Calculated properties

Compound	Space group	Case	Functional	Remark	Result	experiment
(112̄0) MgZn₃S₃Se surface	P3m1	d_slab = 9.7 Å	HSE06	-	conduction band minimum below the vacuum level 3.13 eV	-
Ba₂Ag₂Sn	-	film with its surfaces parallel to the (010) planes, roughly 13 angstroms thick, using the ordered phase's crystallographic axes	HSE06	-	calculated energy band gap 0.00 eV	-
ScSe	P6̄m2	iodine replacing selenium (I_Se), 1 in every 18 substituted	r²SCAN	-	a-axis lattice constant 3.677 angstrom; c 3.571 angstrom; average nearest-neighbor distance at the 6-coordinate dopant site 2.916 angstrom; change in average atomic volume 1.271 %	-
MnCoFe2Pd6Ni6	I4mm	-	PBEsol	-	net magnetization 1.06 μB/atom	-
Ti₄Al₃	Cmmm	-	WC	-	density of states N(E) averaged over approximately E_F ± 0.4 eV 0.699 states/eV per atom	-
PdNi₃B₂	Fmm2	-	PET-OMat-S (machine-learned potential)	-	V/N 9.6 Å^3/atom	-
(112̄0) MgHg₃ZnTe₅ surface	R3m	d_slab = 9.1 Å	r2SCAN+D3(BJ)	-	VBM depth below vacuum 5.34 eV	-
ZrNbSb	Fmmm	-	r2SCAN+SOC	-	V/N 21.2 Å^3/atom	-
Sc₄CN	C2/m	-	r²SCAN	-	ΔE_f -1.06 eV atom⁻¹	-
NbRh	P4/mmm	cobalt replacing niobium (Co_Nb), 1 in every 16 substituted	HSE12	-	density of states N(E) averaged over approximately E_F ± 0.4 eV 0.464 states/eV per atom	-
(100) Fe₅Co₃ surface	I4/mmm	d_slab = 5.9 Å	PET-OMat-S (machine-learned potential)	-	γ_surf 2.43 J/m2	-
(101̄0) MgPdF₆ surface	R3̄	d_slab = 7.2 Å	LDA	-	work function Φ 8.68 eV	-
RbInPo	Cmcm	(001) surface, 11.0 Å film	r²SCAN	-	avg. NN distance r_NN 3.291 angstrom; separation of the film's two opposite outermost atomic planes 8.684 angstrom; shortest interatomic distance d_min 3.042 angstrom	-
RbWCl₆	R3̄m	-	r²SCAN	-	a-axis lattice constant 9.549 angstrom; c 8.605 angstrom	-
Ba₃BiAsS₈	P3m1	-	sX-LDA	doubtful: it includes the strain energy of another functional's geometry	enthalpy of mixing ΔH_mix from the P3̄m1 end members Ba₃As₂S₈ and Ba₃Bi₂S₈ 12.91 meV/atom	-
BiNbO4	I41/a	-	PBEsol	-	V/N 13.2 Å^3/atom	BiNbO4 (P-1): volume 13.55 Å³/atom (diffraction)